Computed values

r2SCAN-L gives SnSi2Ge3 in I-4m2, No. 119 an atomic volume of 23.8 Å³ per atom. DFT-LDA gives GaIn2AsSb2 in P-4m2, No. 115 (at 8 GPa) an atomic volume of 26.5 Å³ per atom. GGA-PBEsol gives Cu2STe in P-4m2, No. 115 an atomic volume of 20.1 Å³ per atom. GGA-PBEsol predicts that tetragonal zircon bismuth orthovanadate in I4_1/amd, No. 141 has an atomic volume of 14.2 Å³ per atom. In experiments on it, the volume is 14.63 Å³/atom (diffraction). PET-OMAD-S (machine-learned potential) predicts that Al2In2PN3 in P3m1, No. 156 has an atomic volume of 15.3 Å³ per atom. r2SCAN meta-GGA predicts that BaSrCoNiO6 in F-43m (remark: doubtful) has an atomic volume of 11.5 Å³ per atom. r2SCAN meta-GGA gives rhombohedral Al4C3 in R-3m (-2% biaxial strain in the (10-10) plane) an atomic volume of 11.1 Å³ per atom. When unstrained Al4C3 (R-3m) is measured, the volume is 11.42 Å³/atom (diffraction). PET-OMat-S (machine-learned potential) gives PdTiGe in P-62m, No. 189 (+0.5% uniaxial strain along [11-20]) an atomic volume of 15.9 Å³ per atom. When unstrained PdTiGe (P-62m) is measured, the volume is 15.52 Å³/atom (293 K, diffraction).